Computed values

Within PBE, a Li<sub>Zn</sub><sup>0</sup> center in monoclinic Li3 O6 Sb1 Zn2 (C2/m) (36-atom supercell) is found to have an average outward displacement of the defect's nearest neighbors of 0.030 Å and a maximum atomic displacement in the host lattice of 0.164 Å.

the (11-20) L11 CoPt surface (slab thickness = 8.0 Å) was studied in LDA, where its total magnetic moment per atom equals 1.10 Bohr magnetons per atom.

rhombohedral Sb1 Sc1 Se2 Te1 (R3m) was studied in PBE+D3(BJ), where its a equals 3.982 Å and its unit-cell parameter c equals 28.64 Å.

Within PBE, the (100) monoclinic As1 Ga2 P1 surface (C2/m) (slab thickness = 6.6 Å) is found to have a calculated minimum direct band gap of 1.583 eV. Experiment gives GaP0.5As0.5 (alloy, F-43m) a smallest direct gap of 2.04 eV (polycrystal, 1e+17 carriers per cm³, 300 K, electroreflectance).

An atomically thin sheet of orthorhombic Mo1 O6 W1 (Amm2) (layer count 1) was studied in LDA (remark: doubtful), where its electron work function equals 8.96 eV.

Co substituting for Ga (site 2 of 2) in defect chalcopyrite ZnGa2S4 (I-4) (1 in 10) was studied in PBEsol, where its maximum local spin moment equals 2.285 μB.

Within HSEsol, an atomically thin sheet of Mn1 Pt1 S4 is found to have a total magnetic moment per atom of 0.50 Bohr magnetons per atom.

Within PBE+D3(BJ), tetragonal Cu1 O2 Sn1 (P4mm) is found to have a ΔE<sub>f</sub> of -0.82 eV atom⁻¹.

Within PET-OMat-S+D3(BJ) (machine-learned potential), a Vac<sub>Al</sub><sup>0</sup> center in jadeite (NaAlSi<sub>2</sub>O<sub>6</sub>) (C2/c) (40-atom host supercell, chemical potentials taken from the elemental phases) is found to have a formation enthalpy of 13.26 eV.

The (11-20) surface of CuZnS2 (P3m1) (7.5 Å film) was studied in PBE, where its density of states N(E) averaged over approximately E<sub>F</sub> ± 0.2 eV equals 0.479 states/eV per atom.

monoclinic As1 O1 Ta1 (P2<sub>1</sub>/c) was studied in r2SCAN, where its ΔE<sub>f</sub> equals -1.39 eV atom⁻¹.

The (010) surface plane of anduoite (RuAs<sub>2</sub>) (slab thickness = 12.3 Å) was studied in PBE (remark: doubtful: it includes the strain energy of another functional's geometry), where its specific surface energy equals 1.30 J/m2.

Within HSE06@PBE, the (110) rock-salt MgO surface (slab thickness = 8.9 Å) is found to have a conduction band minimum below the vacuum level of 2.32 eV. In the lab, MgO (Fm-3m) shows an electron affinity of 1 eV.

Si2GeSn (P3m1) was studied in PBEsol (remark: doubtful), where its density of states N(E) averaged over approximately E<sub>F</sub> ± 0.4 eV equals 0.093 states/eV per atom.

Within HSE06@PBE, the (10-10) hexagonal As2 Ga3 P1 surface (P6<sub>3</sub>mc) (slab thickness = 3.4 Å) is found to have a calculated band gap of 2.63 eV.

Within LDA, the (110) cubic Ag1 Mg1 surface (Pm-3m) (slab thickness = 6.9 Å) is found to have a specific surface energy of 1.03 J/m2.

Within PBEsol, the (100) orthorhombic Fe1 Ni3 surface (Pmmn) (slab thickness = 8.0 Å) is found to have a density of states N(E) averaged over approximately E<sub>F</sub> ± 0.2 eV of 1.065 states/eV per atom, a near-E<sub>F</sub> spin polarization of -65.20 % and a maximum local spin moment of 2.883 μB.

hexagonal Hf1 N2 Zr1 (P-6m2) was studied in PBE, where its density of states N(E) averaged over approximately E<sub>F</sub> ± 0.2 eV equals 0.258 states/eV per atom.

A Hg<sub>Ga</sub> center (next to 1 Ga and 3 Se) in trigonal Ga2 In2 S1 Se3 (P3m1) (on 1 of 8 sublattice sites) was studied in PBE+D3, where its calculated width of the largest electronic gap close to E<sub>F</sub> equals 0.449 eV and its calculated energy of the lowest unoccupied state relative to the highest occupied state equals 0.000 eV.

Within vdW-DF-C09, InN (F-43m) is found to have an average volume per atom of 15.9 Å³/atom. Experimentally, InN (P63mc) has a volume of 15.39 Å³/atom (diffraction).

Within LDA, orthorhombic Co3 Ga12 Ir1 (Amm2) is found to have a density of states N(E) averaged over approximately E<sub>F</sub> ± 0.4 eV of 0.354 states/eV per atom.

Within TPSS, a Co<sub>Fe</sub> center in B20 FeSi (Co doping level: 25%) is found to have a maximum local spin moment of 0.979 μB.

Within PBE+rVV10L, a Sn<sub>As</sub> center in tetragonal As1 Br3 Y2 (P4/mmm) (on 1 of 4 sublattice sites) (remark: doubtful: it includes the strain energy of another functional's geometry) is found to have a substitutional energy of 1.09 eV.

Within PBE+D3, monoclinic Al1 As8 Ga6 In1 (Pm) (remark: doubtful: it includes the strain energy of another functional's geometry) is found to have a ΔE<sub>f</sub> of -0.35 eV atom⁻¹.